Simulation summary

Fe11Ni in P-6m2, hexagonal by PBE (remark: doubtful) => density 8.968 g/cm³, mean distance to the nearest neighbour 2.417 Å, lattice constant a 2.463 Å, lattice constant c 23.72 Å, mean distance from the Fe site to its 12 nearest neighbours 2.446 Å
delafossite copper scandium oxide in R-3m, rhombohedral by PET-MAD-S 1.6 (machine-learned potential) => volume 12.7 Å³/atom; vs experiment: volume = 12.75 Å³/atom (diffraction)
NbRe3 in P2/m, monoclinic by PBEsol => density of states within about 0.2 eV of the Fermi level 0.893 states/eV per atom, mean Fermi velocity 5.205 10⁵ m/s, Drude plasma energy (mean over directions) 7.697 eV, resistivity times mean free path, ρλ (mean over directions) 5.511 10⁻¹⁶ Ω m²
GaLiSSe, two-dimensional (2D) nanosheet, cell parameters taken from InGaSSe by LDA (remark: doubtful) => ionization energy 6.06 eV
CCr2O in R-3m, rhombohedral by LDA (remark: not the ground state) => density of states within about 0.2 eV of the Fermi level 1.170 states/eV per atom, mean Fermi velocity 2.042 10⁵ m/s, spin polarisation near the Fermi level 36.94 %, largest spin moment on one atom 0.704 μB
BrCl2Rb3 in P-6m2, hexagonal by GW (G0W0@LDA) => calculated band gap 6.77 eV
AsCu3S2Se2 in Cmm2, orthorhombic by PBE => density of states within about 0.2 eV of the Fermi level 0.298 states/eV per atom
barium iron tantalate in P4/mmm, tetragonal by LDA => lattice constant a 3.970 Å, lattice constant c 8.054 Å, density 7.947 g/cm³, mean distance to the nearest neighbour 2.121 Å, shortest distance from Ba to its first shell of neighbours 2.701 Å, longest distance from Ba to its first shell of neighbours 2.960 Å
zirconium(IV) sulfide, two-dimensional (2D) nanosheet, isotropic in-plane strain of +1.5% by PBEsol (remark: without LO-TO splitting) => highest zone-center phonon frequency 355 cm-1
Cd2S2SeZn in Imm2, orthorhombic, under biaxial strain of -2.4% in the (010) plane, other dimensions fixed by HSE06@PBE => calculated band gap 1.84 eV
MoO6Te in P4mm, tetragonal by PBE => mean distance to the nearest neighbour 1.861 Å
CuCoNi2 in R-3m by PET-OMat-S (machine-learned potential) => shear modulus (Hill average) 81.58 GPa, Young's modulus (Hill average) 212.8 GPa, elastic constant C11 322.8 GPa, elastic constant C12 124.9 GPa, elastic constant C13 99.58 GPa, elastic constant C33 337.3 GPa
GaAlNP in P3m1 by PBE => lowest optical phonon at the zone centre (negative if imaginary) 72.52 cm⁻¹
14H-SiC in P3m1, +1.6% biaxial strain in the (0001) plane by GFN1-xTB (tight binding) => mean electron effective mass 0.65 m_e; vs experiment: unstrained SiC (alpha, wurtzite, P63mc): electron mass = 0.6 m_e (300 K)
AlGaN3Sc in I4mm, tetragonal by PBEsol => formation energy -1.16 eV/atom
ordered Cd0.25Zn0.75O in P3m1, trigonal by SCAN => hole mass (harmonic mean over directions) 0.401 m_e